When Al2GaN3 in I4/mmm is calculated with PBEsol0, the calculated E_gap is 4.6 eV. Measurements on Al2GaN3 (alloy, P63mc) find a band gap of 4.87 eV (film, optical transmittance and reflectance). We ran r2SCAN on BaAl4 in I4/mmm (+4.5% biaxial strain in the (001) plane, other dimensions held) and found that its calculated E_gap is 0.0 eV. We ran HSE06@PBE on monoclinic ordered InSe0.5S0.5 in Cm and found that its calculated E_gap is 1.2 eV. We ran PBEsol on ZrSi5N8 in I-4 (on the lattice of GeSi5N8) and found that its calculated E_gap is 3.4 eV. We ran PBEsol on tetragonal Si2CGe in I-42d (-1.5% biaxial strain in the (100) plane) and found that its calculated E_gap is 0.2 eV. We ran r2SCAN on a sheet of Mo2SeS3 (+0.8% biaxial strain in its plane) and found that its calculated E_gap is 1.8 eV. When β-silicon nitride (+1% biaxial strain in the (0001) plane) is calculated with PBE, the calculated E_gap is 4.5 eV. As measured, unstrained Si3N4 (amorphous) has a band gap of 5.0 eV (approximate value). We ran PBE on cubic germanium nitride in I-43d and found that its calculated E_gap is 1.6 eV. We ran HSE06@PBE on antiperovskite Na3OI (+2.4% biaxial strain in the (001) plane, other dimensions held) and found that its calculated E_gap is 3.3 eV. We ran GW (G0W0 from PBE) on rhombohedral CoAlO3 in R-3 (at 9 GPa) and found that its calculated E_gap is 2.5 eV. When monoclinic BaZrSb6 in C2/m is calculated with RPBE, the calculated E_gap is 0.0 eV. When monoclinic Pt3Pd4NiSi8 in Pm (at 9 GPa) is calculated with PBE, the calculated E_gap is 0.0 eV. We ran PBE on a two-dimensional (2D) nanosheet of MoReS4 (-1.5% biaxial strain in its plane) and found that its calculated E_gap is 0.0 eV. We ran PBE on monoclinic PtCu2Al in C2/m and found that its calculated E_gap is 0.0 eV. We ran HSE06 on a two-dimensional (2D) nanosheet of ordered W0.5Mo0.5SSe (+0.8% biaxial strain in its plane) and found that its calculated E_gap is 2.2 eV. We ran PBE on CuGaPCl in R3m (+3% uniaxial strain along [0001]) and found that its calculated E_gap is 1.2 eV.